{"formula": "Ga3AlP2Sb2", "sg": "Cmm2", "xc": "MGGAC", "harmonic mean of the directional hole effective masses [m₀]": 0.232}
{"formula": "Co3Ni", "sg": "Pm-3m", "case": "at 1.5 GPa", "xc": "r²SCAN+SOC", "electronic DOS in a window of about ±0.2 eV centered on the Fermi energy [states/eV per atom]": 0.773, "largest atomic spin magnetic moment [μB]": 1.926, "highest atom-resolved orbital moment m_L in absolute value [μB]": 0.071}
{"formula": "cubic barium silicide", "case": "+0.5% axial strain in the [001] direction", "xc": "SevenNet-l3i5 (machine-learned potential)", "energy relative to the unstrained structure [meV atom⁻¹]": 0.044, "applied uniaxial stress (σ > 0 for tension) [GPa]": 0.107}
{"formula": "AcInSe2", "sg": "P2_1/m", "xc": "MN15-L", "calculated smallest direct gap [eV]": 1.714}
{"formula": "SrPb2Br5Cl", "sg": "Cm", "xc": "GGA-PBEsol", "remark": "without LO-TO splitting", "maximum zone-center phonon frequency (no LO-TO splitting) [cm⁻¹]": 183}
{"formula": "Li4Ta3NbO12", "sg": "Im-3m", "xc": "GGA-PBEsol", "atomic volume [Å3/atom]": 12}
{"formula": "ordered In0.5Al0.5Sb", "sg": "R3m", "xc": "r²SCAN", "minimum optical phonon frequency ω_min at the Γ point (imaginary modes negative) [cm⁻¹]": 31.36}
{"formula": "RbLiTeI6", "sg": "P312", "xc": "HISS", "C33 [GPa]": 9.00, "C44 [GPa]": 3.90, "Voigt-Reuss-Hill Poisson ratio ν_VRH": 0.306, "v_L (polycrystal) [km s⁻¹]": 1.874, "transverse sound velocity v_t of the polycrystalline aggregate [km s⁻¹]": 0.990, "elastic-constant Debye temperature T_D [K]": 91.97}
{"formula": "RbPtO6I", "sg": "P312", "case": "in the KPtO6I lattice", "xc": "GGA-PBEsol", "minimum optical phonon frequency ω_min at the Γ point (imaginary modes negative) [cm⁻¹]": 89.23, "mean electronic dielectric constant ε_∞": 4.322, "n_∞ (orientational average)": 2.079, "birefringence (n_e − n_o)": -0.619}
{"formula": "Mg2PdAl", "sg": "P6_3/mmc", "xc": "GGA-PBEsol", "electronic DOS in a window of about ±0.2 eV centered on the Fermi energy [states/eV per atom]": 0.322, "Hill-averaged shear modulus G_H [GPa]": 43.71, "Hill-averaged Young's modulus [GPa]": 111.1, "C11 [GPa]": 151.9, "C12 [GPa]": 71.20, "C13 [GPa]": 46.19}
{"formula": "La2MoWN6", "sg": "Pm", "xc": "GGA-PBEsol", "maximum phonon frequency at Γ (simulation cell) [cm⁻¹]": 929.5}
{"formula": "ordered Cu5Sn0.5Ge0.5", "sg": "C2/m", "xc": "r²SCAN", "shortest Sn nearest-neighbour distance [angstrom]": 2.624, "longest Sn–neighbour distance in the first coordination sphere [angstrom]": 2.694}
{"formula": "RhRu", "sg": "Pm-3m", "xc": "rVV10", "remark": "doubtful", "E_form [eV/atom]": 0.5}
{"formula": "YMn2GeSi", "sg": "I4mm", "xc": "vdW-DF", "electronic DOS in a window of about ±0.2 eV centered on the Fermi energy [states/eV per atom]": 0.633, "spin polarization near E_F [%]": -31.32, "largest atomic spin magnetic moment [μB]": 2.097}
{"formula": "Cs2Pt3Se4", "sg": "Fmmm", "xc": "GGA-PBEsol", "elastic-constant Debye temperature T_D [K]": 115.8}
{"formula": "TiCl2 (titanium(II) chloride)", "sg": "R3m", "xc": "HSE06+D3", "remark": "without LO-TO splitting", "maximum zone-center phonon frequency (no LO-TO splitting) [cm⁻¹]": 417}
{"formula": "VNbCSn", "sg": "P-6m2", "xc": "HSE", "electronic DOS in a window of about ±0.2 eV centered on the Fermi energy [states/eV per atom]": 0.410}
{"formula": "ordered MgS0.5Te0.5", "sg": "R3m", "xc": "GGA-PBEsol", "B_0 [GPa]": 44}
{"formula": "La2AsBi", "sg": "R-3m", "xc": "optB86b-vdW", "electronic DOS in a window of about ±0.2 eV centered on the Fermi energy [states/eV per atom]": 0.170, "average electron speed at the Fermi level [10⁵ m/s]": 4.488}
{"formula": "In2PSb", "sg": "P3m1", "xc": "GGA-PBEsol", "Hill-averaged shear modulus G_H [GPa]": 24.27, "Hill-averaged Young's modulus [GPa]": 62.93, "C11 [GPa]": 85.65, "C12 [GPa]": 36.37, "C13 [GPa]": 29.06, "C33 [GPa]": 104.0}
{"formula": "In4NSb2As", "sg": "Pm", "xc": "GGA-PBEsol", "electronic DOS in a window of about ±0.4 eV centered on the Fermi energy [states/eV per atom]": 0.146, "Hill-averaged shear modulus G_H [GPa]": 23.04, "Hill-averaged Young's modulus [GPa]": 60.67, "maximum phonon frequency at Γ (simulation cell) [cm⁻¹]": 469.6, "enthalpy of mixing ΔH_mix from the Pmm2 end members In4NSb3 and In4NAs3 [meV atom⁻¹]": -1.497, "Voigt-Reuss-Hill Poisson ratio ν_VRH": 0.317}
{"formula": "AgPb2Br5", "sg": "C2/c", "case": "P = 1 GPa", "xc": "CHGNet 0.3.0 (machine-learned potential)", "remark": "doubtful: it relaxed to a cell whose proportions differ from the given one's by over 8%", "atomic volume [Å3/atom]": 30, "expt.": "AgPb2Br5 (C2/c) at ambient pressure: volume = 29.22 Å³/atom (diffraction)"}
{"formula": "SbAlF6", "sg": "R-3", "xc": "SCAN+rVV10", "remark": "doubtful", "harmonic mean of the directional hole effective masses [m₀]": 3.853}
{"formula": "chalcopyrite In0.5Ga0.5P", "sg": "I-42d", "xc": "r²SCAN", "density ρ [g cm⁻³]": 4.481, "average nearest-neighbor distance [angstrom]": 2.416, "length of lattice vector a [angstrom]": 5.691, "unit-cell edge length c [angstrom]": 11.28, "⟨d_NN⟩ (P site, 4-fold coordination) [angstrom]": 2.460}
{"formula": "ordered Mg0.5Cd0.5Te", "sg": "P-4m2", "case": "(001) biaxial strain, ε = +1.2%", "xc": "LAK", "energy relative to the unstrained structure [meV atom⁻¹]": 1.086, "average in-plane normal stress (+ tensile, − compressive) [GPa]": 0.429}
{"formula": "K2ScInO4", "sg": "P2/m", "case": "in the K2TlInO4 lattice", "xc": "evGW0@r²SCAN", "calculated bandgap energy [eV]": 4.5}
{"formula": "Fr3Cs3H2F4", "sg": "C2/m", "xc": "r²SCAN", "E_form [eV/atom]": -1.9}
{"formula": "In2Al2NP3", "sg": "Pmm2", "case": "+1.5% axial strain in the [010] direction", "xc": "r²SCAN", "calculated smallest direct gap [eV]": 0.554}
{"formula": "TaP (tantalum monophosphide)", "sg": "Cmcm", "xc": "r²SCAN", "atomic volume [Å3/atom]": 15}
{"formula": "Y6SnGeC2", "sg": "Fm-3m", "xc": "HSE", "calculated bandgap energy [eV]": 0.0}
{"formula": "TiPd3", "sg": "I4/mmm", "xc": "AM05", "electronic DOS in a window of about ±0.2 eV centered on the Fermi energy [states/eV per atom]": 0.555, "average electron speed at the Fermi level [10⁵ m/s]": 3.404}
{"formula": "GeSi2", "sg": "I41/amd", "xc": "r²SCAN", "length of lattice vector a [angstrom]": 3.896, "unit-cell edge length c [angstrom]": 16.51, "density ρ [g cm⁻³]": 3.414, "average nearest-neighbor distance [angstrom]": 2.373, "shortest Ge nearest-neighbour distance [angstrom]": 2.397, "longest Ge–neighbour distance in the first coordination sphere [angstrom]": 2.397}